Experimentally, unstrained LaRhGe3 (I4mm) has a band gap of 0 eV (a metal, no gap). With PBEsol, we obtain for tetragonal LaRhGe₃ in I4mm (with the lattice vectors of LaRhSi₃) a calculated band gap of 0.0 eV.
Measurements on Li3Bi (Fm-3m) find a band gap of 0.7 eV (thermal gap). With PBE, we obtain for hexagonal lithium bismuthide (Li₃Bi) in P6₃/mmc a calculated band gap of 0.4 eV.
Calculations on trigonal TiVI₆ in P3̄1m (ε_[0001] = +1%, uniaxial) with PBE+D3(BJ) yield a calculated band gap of 0.0 eV.
With HSEsol, we obtain for trigonal Sc₂InN₃ in P3̄m1 (+1% biaxial strain parallel to (0001)) a calculated band gap of 2.2 eV.
With WC, we obtain for NaNb4O5F in P4/mmm (+1% biaxial strain in the (001) plane) a calculated band gap of 0.0 eV.
With HSE06@PBE, we obtain for orthorhombic Ba₂Ta₂O₇ in Imma (+0.75% biaxial strain parallel to (010)) a calculated band gap of 4.8 eV.
Calculations on orthorhombic SnSiO₄ in Cmmm (with the lattice vectors of SnGeO₄) with HSE06@PBE yield a calculated band gap of 2.5 eV.
With PBE, we obtain for a sheet of Ti2Sn2TeS3Se4 a calculated band gap of 0.0 eV.
With HSE06@PBE, we obtain for Ga2Al3P5 in C2 a calculated band gap of 2.3 eV.
With PBE, we obtain for trigonal GeAl₂ in P3̄m1 a calculated band gap of 0.0 eV.
With PBEsol, we obtain for cubic barium iron tantalate (Ba₂FeTaO₆) in Fm3̄m a calculated band gap of 0.2 eV.
With LDA, we obtain for rhombohedral ScGaN₂ in R3̄m (with the lattice vectors of ScAlN₂) a calculated band gap of 1.3 eV.
With revPBE, we obtain for tetragonal CdSn₅O₆ in P4mm a calculated band gap of 0.3 eV.
With HSE06, we obtain for tetragonal CsCaIBr₂ in P4/mmm a calculated band gap of 5.3 eV.
With PBE, we obtain for orthorhombic Fe₂CoNi in Cmmm a calculated band gap of 0.0 eV.
Calculations on a sheet of HfSSe with PBE yield a calculated band gap of 0.8 eV.